{"formula": "Ag2HgGeSe3S", "sg": "P1", "case": "(010) surface", "xc": "DFT-r2SCAN", "surface energy [J/m²]": 0.25}
{"formula": "GaAlN2", "sg": "Pna21", "xc": "r2SCAN+rVV10 with independent particles and HSE06's gap", "Abbe number": 35.9, "spread of the onset of absorption between polarisations [eV]": 0.06, "electronic permittivity by independent particles": 4.44, "limiting solar efficiency of a film 500 nm thick [%]": 0.0, "absorption coefficient at 589 nm [per μm]": 0.00, "experimental value": "Al0.5Ga0.5N (alloy, P63mc): electronic permittivity 4.4 (film, in the basal plane, infrared ellipsometry)"}
{"formula": "Sc4SbS2", "sg": "Cmcm", "xc": "DFT-r2SCAN", "mean ε2 of the transitions between bands from 800 to 2500 nm": 32.8, "mean absorption of a small sphere in water from 700 to 1350 nm [μm² per μm³]": 8.0, "mean absorption of a small sphere in water from 400 to 700 nm [μm² per μm³]": 23.3}
{"formula": "ThCrN2", "sg": "P4/mmm", "xc": "DFT-r2SCAN", "bulk modulus [GPa]": 188}
{"formula": "Mg2IrSn", "sg": "F-43m", "xc": "DFT-r2SCAN", "mean ε2 of the transitions between bands from 800 to 2500 nm": 8.9, "mean absorption of a small sphere in water from 700 to 1350 nm [μm² per μm³]": 13.0, "mean absorption of a small sphere in water from 400 to 700 nm [μm² per μm³]": 15.6}
{"formula": "Sc2GeS", "sg": "I41/amd", "case": "temperature: 300, mass of: S, mass: 16.0", "xc": "Boltzmann equation in r2SCAN, with S's mass set to 16", "remark": "without scattering by electrons; metallic, and in good metals electrons carry most of the heat; the lattice part leaves out scattering by electrons, so may be too high", "lattice thermal conductivity along b at 300 K by the Boltzmann equation in r2SCAN, with one element's mass changed [W/(m K)]": 22.19, "lattice thermal conductivity along c at 300 K by the Boltzmann equation in r2SCAN, with one element's mass changed [W/(m K)]": 14.65}
{"formula": "In2Mg3S6", "sg": "C2/m", "xc": "DD-r2SCANH with spin-orbit coupling", "calculated band gap [eV]": 2.72}
{"formula": "ScLiSi2", "sg": "Pnma", "xc": "DFT-r2SCAN", "density [g/cm³]": 2.68, "energy above competing phases [meV/atom]": 57, "cohesive energy [eV/atom]": 4.22, "states at Fermi level [per eV per atom]": 0.45}